Computed values

When tetragonal ordered GaSb₀.₅As₀.₅ [P-4m2] (under biaxial strain of -3% in the (100) plane) is calculated with LDA, the average volume per atom is 23.9 A^3/atom. When trigonal Hf₂ZrMoN₄ [P3m1] is calculated with PET-OMAD-S (machine-learned potential), the elastic constant C44 is 127.7 GPa, the Poisson's ratio from the Hill-averaged bulk and shear moduli is 0.285, the polycrystalline P-wave velocity is 6.246 km s⁻¹, the vt (polycrystal) is 3.425 km s⁻¹ and the Debye temperature from elastic constants is 505.6 K. When hexagonal Ca₃Ag₃P₂As [P-6] is calculated with PET-OMat-S (machine-learned potential), the elastic constant C44 is 39.60 GPa. We ran PET-MAD-S 1.6+D3(BJ) (machine-learned potential) on monoclinic In₂GaAl₃N₆ [Cm] (under uniaxial strain of -1.2% in the [100] direction) and found that its average volume per atom is 12.0 A^3/atom. We ran PET-OMat-S (machine-learned potential) on orthorhombic TiFePt₂Ni₄ [Pmmm] and found that its G_VRH is 97.45 GPa, its isotropic Young's modulus in the Voigt–Reuss–Hill (VRH) scheme is 250.6 GPa, its Poisson's ratio from the Hill-averaged bulk and shear moduli is 0.286, its polycrystalline P-wave velocity is 5.222 km s⁻¹, its vt (polycrystal) is 2.860 km s⁻¹ and its Debye temperature from elastic constants is 407.0 K. When tetragonal Pt₂Si is calculated with WC, the calculated bandgap energy is 0.00 eV. We ran PET-OMat-S (machine-learned potential) on δ-TiH₂ [Fm-3m] (remark: without LO-TO splitting) and found that its ω_max(Γ) is 1272 cm-1. We ran GGA-PBEsol on monoclinic Fe₅Ni [C2/m] (under uniaxial strain of +1.2% in the [010] direction) and found that its maximum distance from Fe to its first-shell neighbors is 2.448 Å and its strain averaged over the two transverse directions is -0.503 %. We ran HSE06@PBE on hexagonal BN (pressure: 1.5 GPa) and found that its calculated bandgap energy is 4.64 eV. When BN (hexagonal, P63/mmc) at ambient pressure is measured, the band gap is 5.97 eV (bulk). When monoclinic ordered Ga₀.₂₅Al₀.₇₅N [Pm] (strained +2.4% in shear between [100] and [010]) is calculated with HSE06+D3(BJ)-ATM, the calculated bandgap energy is 4.86 eV. Measurements on Ga0.25Al0.75N (alloy, wurtzite, P63mc) find a band gap of 5.25 eV (film, 300 K, deep-UV photoluminescence). When trigonal SnO₂ [P3₁21] is calculated with LDA, the ε(0) is 10.3. As measured, SnO2 (cassiterite, P42/mnm) has a static permittivity of 13 (natural mineral, dielectric-liquid separation method). We ran LDA on trigonal In₄Ga₂P₃Sb₃ [P3m1] (lattice fixed to that of In₄Al₂P₃Sb₃) and found that its calculated bandgap energy is 0.00 eV. When monoclinic AgCuIn [Cm] (+3% (001) biaxial strain, out-of-plane dimension fixed) is calculated with GGA-PBEsol, the density of states N(E) averaged over approximately EF ± 0.4 eV is 0.254 states/eV per atom, the strain energy is 18.66 meV/atom and the average in-plane normal stress (+ tensile, − compressive) is 5.532 GPa. We ran PW91 on tetragonal ordered Cd₀.₅Zn₀.₅S [P-4m2] and found that its lowest Γ-point phonon frequency excluding acoustic modes (imaginary reported as negative) is 69.73 cm-1. We ran MACE-MPA-0 (machine-learned potential) on orthorhombic ordered W₀.₅Mo₀.₅N [Imm2] (uniaxially strained by +1% along [010], zero transverse strain) and found that its strain energy is 2.881 meV/atom and its applied uniaxial stress (σ > 0 for tension) is 9.161 GPa. When trigonal Hf₃S₃Te₂Se [P31m] (under uniaxial strain of +2% in the [11-20] direction) is calculated with PBE+D3(BJ), the strain energy is 2.760 meV/atom and the applied uniaxial stress (σ > 0 for tension) is 1.950 GPa. We ran PET-OMAD-S (machine-learned potential) on rhombohedral ScAlO₃ [R32] (under biaxial strain of +0.75% in the (10-10) plane) and found that its average volume per atom is 10.1 A^3/atom. Measurements on unstrained ScAlO3 (Pnma) find a volume of 9.30 Å³/atom (293 K, diffraction). We ran r²SCAN on Hf3Zr3Al6C10 [P3m1] (+1.5% biaxial strain in the (11-20) plane) and found that its density of states N(E) averaged over approximately EF ± 0.4 eV is 0.083 states/eV per atom, its strain energy is 7.530 meV/atom and its average in-plane normal stress (+ tensile, − compressive) is 6.642 GPa. When EuAu2Sn [Fm-3m] (+2.4% biaxial strain in the (110) plane) is calculated with MACE-MPA-0 (machine-learned potential), the strain energy is 4.876 meV/atom and the average in-plane normal stress (+ tensile, − compressive) is 1.328 GPa. We ran LDA on rhombohedral CuPb₄Se₄S₄ [R3m] and found that its calculated bandgap energy is 0.00 eV. We ran LDA (VWN) on Heusler MnPd₂Sb and found that its magnetic moment is 1.05 Bohr magnetons per atom. Measurements on it find a saturation moment per atom of 1.1 μB (powder). When tetragonal ordered SnZr₀.₅Ti₀.₅O₃ [I4mm] is calculated with SevenNet-0 (machine-learned potential) (remark: without LO-TO splitting), the ω_max(Γ) is 800 cm-1. When tetragonal Li₂CdSrH₆ [P4/mmm] is calculated with GGA-PBE, the density of states N(E) averaged over approximately EF ± 0.2 eV is 0.094 states/eV per atom. When rhombohedral ordered CdS₀.₅Se₀.₅ [R3m] (strained +1.8% in shear between [11-20] and [0001]) is calculated with vdW-DF2 (remark: doubtful: the gap is so narrow that the bands may be inverted), the me* is 0.04 m_0.